First-principles data

| Crystal | Symmetry | System | Theory | Remark | Result | measured |
|---|---|---|---|---|---|---|
| Nb2CrMn | Fm-3m | - | PBEsol+SOC | - | N(E) within ~0.2 eV of E_F 0.808 states/eV per atom | - |
| CSiSn | #164 | - | AM05 | - | N(E) within ~0.2 eV of E_F 0.128 states/eV per atom | - |
| intermetallic Mg4LaY | #216 | biaxially strained by -3% in the (110) plane | MS-PBEl | - | N(E) within ~0.2 eV of E_F 0.961 states/eV per atom; strain energy 12.37 meV atom⁻¹; ⟨σ_∥⟩ (tension positive) -2.462 GPa | - |
| titanium molybdenum antimonide (Ti2MoSb) | #123 | - | GGA-PBEsol | - | N(E) within ~0.2 eV of E_F 0.792 states/eV per atom; ⟨v_F⟩ 3.227 10⁵ m/s; modulus of rigidity (Hill average) 67.81 GPa; aggregate Young's modulus Y (VRH) 177.9 GPa; C11 225.1 GPa; C12 133.9 GPa | - |
| molybdenum rhodium carbide (Mo2RhC) | #194 | - | HSE | - | N(E) within ~0.2 eV of E_F 0.569 states/eV per atom | - |
| CaGeHZn | #129 | same cell size and shape as CaNiGeH | HSE | - | N(E) within ~0.2 eV of E_F 0.227 states/eV per atom | - |
| nickel monoaluminide (NiAl) | #59 | - | r2SCAN+SOC | - | N(E) within ~0.2 eV of E_F 0.470 states/eV per atom; ⟨v_F⟩ 5.228 10⁵ m/s | - |
| intermetallic BaIr | #166 | - | LDA | - | N(E) within ~0.2 eV of E_F 1.422 states/eV per atom; ⟨v_F⟩ 2.552 10⁵ m/s; direction-averaged Drude plasma frequency 3.071 eV; ab-plane unscreened plasma frequency 3.417 eV; direction-averaged ρλ 18.03 10⁻¹⁶ Ω m²; basal-plane ρλ 13.43 10⁻¹⁶ Ω m² | - |
| FeB-type HfSi | Pnma | +1.12% shear strain between [010] and [100] | r²SCAN | - | N(E) within ~0.2 eV of E_F 0.205 states/eV per atom; strain energy 1.011 meV atom⁻¹; shear stress 1.710 GPa | - |
| MoNi2Cu | P4/mmm | - | HSE | - | N(E) within ~0.2 eV of E_F 0.406 states/eV per atom | - |
| platinum (Pt) | #225 | biaxially strained by +2.25% in the (111) plane | GGA-PBEsol | - | N(E) within ~0.2 eV of E_F 1.729 states/eV per atom; ⟨v_F⟩ 4.318 10⁵ m/s; direction-averaged Drude plasma frequency 8.862 eV; ab-plane unscreened plasma frequency 8.517 eV; Drude plasma energy ħω_p along the c axis 9.516 eV; direction-averaged ρλ 3.620 10⁻¹⁶ Ω m² | unstrained Pt (Fm-3m): plasma energy = 5.15 eV (Drude fit by eye to infrared optical constants), plasma energy = 5.1 eV |
| intermetallic Nb3Ta2Mo4 | #164 | - | HSE | doubtful | N(E) within ~0.2 eV of E_F 0.633 states/eV per atom | - |
| orthorhombic tungsten monophosphide | - | - | LDA | - | N(E) within ~0.2 eV of E_F 0.407 states/eV per atom | - |
| scandium nickel arsenide (Sc2NiAs) | #38 | - | GGA-PBEsol | - | N(E) within ~0.2 eV of E_F 0.665 states/eV per atom; ⟨v_F⟩ 2.622 10⁵ m/s; modulus of rigidity (Hill average) 64.34 GPa; aggregate Young's modulus Y (VRH) 161.9 GPa; Poisson's ratio ν_H in the Hill approximation 0.258; v_L (polycrystal) 6.046 km/s | - |
| intermetallic MgZnSn | #186 | - | MS1 | - | N(E) within ~0.2 eV of E_F 0.256 states/eV per atom | - |
| intermetallic Ag2IrCuAl2 | #22 | same cell size and shape as Ru2IrCuAl2 | LDA | - | N(E) within ~0.2 eV of E_F 0.299 states/eV per atom | - |
| AsB3InSb3 | #156 | - | LDA | - | N(E) within ~0.2 eV of E_F 0.264 states/eV per atom | - |
| V2Sn | I4/mmm | -1% biaxial strain in the (100) plane | HSE | - | N(E) within ~0.2 eV of E_F 0.436 states/eV per atom; ⟨v_F⟩ 4.481 10⁵ m/s; strain energy 1.815 meV atom⁻¹; ⟨σ_∥⟩ (tension positive) -2.162 GPa | - |
| intermetallic Nb2Pd2LiAg | #38 | - | r2SCAN+D3(BJ)-ATM | - | N(E) within ~0.2 eV of E_F 0.685 states/eV per atom | - |
| lanthanum nickel germanide (La2Ni3Ge) | #187 | biaxially strained by -1% in the (0001) plane | GGA-PBEsol | - | N(E) within ~0.2 eV of E_F 0.694 states/eV per atom; strain energy 2.208 meV atom⁻¹; ⟨σ_∥⟩ (tension positive) -1.885 GPa | - |
| intermetallic LaTi2PdRh | #107 | - | r²SCAN | - | N(E) within ~0.2 eV of E_F 0.814 states/eV per atom | - |
| Zr2AgAl2 | P4/mbm | - | AM05 | - | N(E) within ~0.2 eV of E_F 0.455 states/eV per atom | - |
| tetrataenite (FeNi) | - | - | r²SCAN | - | N(E) within ~0.2 eV of E_F 0.629 states/eV per atom; ⟨v_F⟩ 4.891 10⁵ m/s; spin polarization around the Fermi energy -52.84 %; largest atomic spin magnetic moment 2.964 μB | Fe0.5Ni0.5 (alloy, Fm-3m): ordered moment = 2.6 μB (for Fe, neutron diffraction and magnetometry) |
| intermetallic TiIr2In | #123 | same cell size and shape as ScIr2In | GGA-PBEsol | - | N(E) within ~0.2 eV of E_F 0.650 states/eV per atom; ⟨v_F⟩ 3.335 10⁵ m/s; direction-averaged Drude plasma frequency 3.901 eV; ab-plane unscreened plasma frequency 1.625 eV; Drude plasma energy ħω_p along the c axis 6.354 eV; direction-averaged ρλ 15.77 10⁻¹⁶ Ω m² | - |
| intermetallic Zn8PdPt | #83 | - | GGA-PBEsol | - | N(E) within ~0.2 eV of E_F 0.208 states/eV per atom | - |
| La2CoGaSb | P4/mmm | - | HISS | - | N(E) within ~0.2 eV of E_F 0.419 states/eV per atom | - |
| Lu2PbI2 | R-3m | -2.25% biaxial strain in the (0001) plane, other dimensions held | LDA | - | N(E) within ~0.2 eV of E_F 0.226 states/eV per atom | - |
| C4NbSiV2 | #156 | - | WC | - | N(E) within ~0.2 eV of E_F 0.629 states/eV per atom | - |
| Zr2FeIn | P4/mmm | - | GGA-PBEsol | - | N(E) within ~0.2 eV of E_F 0.810 states/eV per atom; spin polarization around the Fermi energy 25.57 %; modulus of rigidity (Hill average) 15.25 GPa; aggregate Young's modulus Y (VRH) 43.78 GPa; C11 167.8 GPa; C12 56.15 GPa | - |
| Ge3S4Te2 | #164 | same cell size and shape as Hf3S4Te2 | HSE | - | N(E) within ~0.2 eV of E_F 0.541 states/eV per atom | - |
| intermetallic Ir2Ru | #71 | - | HSE | - | N(E) within ~0.2 eV of E_F 0.675 states/eV per atom; ⟨v_F⟩ 7.085 10⁵ m/s | - |
| MgRuPdIn | F-43m | - | AM05 | - | N(E) within ~0.2 eV of E_F 0.425 states/eV per atom; ⟨v_F⟩ 5.462 10⁵ m/s | - |